Computed values

At the PBE0 level, AlBNP [P3m1] shows a theoretical lowest direct band-gap energy E_dir of 2.925 eV. At the DFT-PBE level, MnK2PI [Ima2, #46] (+1% biaxial strain in the (100) plane) (remark: not the ground state) shows an a-axis length of 6.654 angstrom, a b of 7.687 angstrom, a unit-cell parameter c of 13.67 angstrom, a density ρ of 2.764 g/cc, a mean nearest-neighbour (NN) spacing of 2.934 angstrom and a shortest bond length from P to its first coordination sphere of 2.368 angstrom. According to PET-OMat-S (machine-learned potential), anhydrite II (CaSO4) (-1.6% biaxial strain in the (001) plane) has an average volume per atom of 12.9 A^3/atom. Experimentally, unstrained CaSO4 (Cmcm) has a volume of 12.76 Å³/atom (diffraction). According to DFT-PBEsol, Nb2AlScO8 [C222, #21] (+2.4% biaxial strain in the (010) plane) (remark: doubtful) has a hole effective mass m_h* harmonically averaged over directions of 3.404 m₀. According to DFT-PBE, GaAlP2 [P3m1] (+1.5% uniaxial strain along [11-20]) has an ε(0) of 11.6. According to DFT-PBE, Al5Co3Rh2 [P-6m2, #187] has an average volume per atom of 14.0 A^3/atom. According to r2SCAN+SOC, Au2Th [P6/mmm, #191] has a theoretical band gap of 0.00 eV. At the DFT-PBE level, SnPbO3 [Amm2, #38] (+1.5% biaxial strain in the (010) plane) (remark: without LO-TO splitting) shows a highest optical phonon frequency at Γ of 591 cm⁻¹. At the PET-OMAD-S (machine-learned potential) level, wurtzite AlSb (remark: without LO-TO splitting) shows a highest optical phonon frequency at Γ of 318 cm⁻¹. Experimentally, AlSb (F-43m) has a highest zone-centre phonon of 319 cm⁻¹ (infrared reststrahlen reflectivity). At the DFT-PBE level, Li2GdIn [Fm-3m] shows a magnetic moment of 1.77 Bohr magnetons per atom. According to SevenNet-0 (machine-learned potential), rutile NbO2 has an average volume per atom of 12.2 A^3/atom. Experiment gives NbO2 (I41/a) a volume of 11.72 Å³/atom (diffraction). According to MACE-MPA-0 (machine-learned potential), TiAl2MgO6 [P4/mmm, #123] has an average volume per atom of 9.6 A^3/atom.